1. In5P3As2 (space group No. 160), (0001)-plane biaxial strain: +1.2%: PET-OMat-S (machine-learned potential) strain energy 2.781 meV per atom, direction-averaged in-plane stress σip (positive for tension) 1.336 GPa
2. Y3GeF5 (space group No. 189): HSE06@PBE calculated band gap Eg 0.74 eV
3. NaBiSn2O6 (space group No. 99), pressurized to 1.5 GPa: GLLB-SC average electron effective mass 0.34 m0
4. HfPtSe2Te2, atomically thin sheet, +0.75% in-plane biaxial strain: LDA average nearest-neighbour interatomic distance 2.585 angstrom, thickness t measured between outermost atomic centres 3.416 angstrom, minimum first-shell distance around Te 2.641 angstrom, largest Te–ligand distance in the first coordination shell 2.931 angstrom
5. Cu2FeGeS4 (space group No. 121), under uniaxial strain of -1.6% in the [001] direction: SevenNet-0 (machine-learned potential) (remark: not the ground state) volume per atom 18.7 Å^3/atom; vs observed: unstrained Cu2FeGeS4 (I-42m): volume 18.63 Å³/atom (diffraction)
6. In3P2Sb (space group No. 44): r2SCAN volume per atom 28.6 Å^3/atom
7. TiGeSi2N4O2 (space group No. 1): GLLB-SC (remark: doubtful) average electron effective mass 1.60 m0
8. Eu2RhHg2Ge5 (space group Ibam): PBE+U length of lattice vector a 10.92 angstrom, unit-cell parameter b 12.81 angstrom, unit-cell edge length c 6.516 angstrom
9. CuAu-ordered GaAlAs2: PET-MAD-S 1.6 (machine-learned potential) volume per atom 22.9 Å^3/atom
10. B8N7Sb (space group Fmm2): rev-vdW-DF2 volume per atom 10.5 Å^3/atom
11. TaNbS2Se2, atomically thin sheet, uniaxial ε = +2% along the shortest lattice translation: PBEsol mean density of states in a window of roughly ±0.2 eV centred on EF 0.514 states/eV per atom, strain energy 3.084 meV per atom, in-plane uniaxial stress (+ tensile, − compressive) 1.516 N/m
12. W2MoGe3Si3 (space group No. 107), (001)-plane biaxial strain: -2%: WC mean density of states in a window of roughly ±0.2 eV centred on EF 0.202 states/eV per atom
13. ScAlN2 (space group P3m1): PBEsol volume per atom 12.2 Å^3/atom
14. Ge2SeTe (space group No. 31), +2.25% [001]/[010] shear strain: r2SCAN+rVV10 average nearest-neighbour interatomic distance 2.638 angstrom, largest Se–ligand distance in the first coordination shell 2.606 angstrom
15. Hf2Nb2VC5 (space group R3m): PBE (remark: doubtful: it includes the strain energy of another functional's geometry) E_form -0.72 eV/atom
16. BaAl2HfO6 (space group I-42m): PBE directional harmonic mean hole mass ⟨1/mh*⟩⁻¹ 0.985 m0
17. ZrSn3Se8 (space group No. 164), (0001)-plane biaxial strain: +0.75%: rVV10 strain perpendicular to the (0001) plane -0.714 %
18. Tl2O, sheet, -3% biaxial strain in its plane: r2SCAN IP 5.03 eV
19. CdI2 (space group P42/nmc): LDA (VWN) average electron effective mass 0.22 m0
20. Nb2CO (space group R-3m): LDA mean density of states in a window of roughly ±0.2 eV centred on EF 0.300 states/eV per atom, average Fermi velocity 7.212 10⁵ m/s
21. Fe2CoPd2Ni (space group No. 38), +3% uniaxial deformation along [010], cell otherwise fixed: PBE average nearest-neighbour interatomic distance 2.594 angstrom, minimum first-shell distance around Fe 2.576 angstrom, largest Fe–ligand distance in the first coordination shell 2.735 angstrom
22. C, atomically thin sheet, uniaxial strain of -2% in the sheet plane, transverse to the shortest primitive vector: LCBOP (force field) (remark: without LO-TO splitting) highest phonon wavenumber at q = 0 (without LO–TO splitting) 1632 cm^-1
23. Si2GeO6 (space group C222): r2SCAN calculated band gap Eg 5.36 eV
24. SrCuHfO4 (space group No. 107): PBEsol volume per atom 12.1 Å^3/atom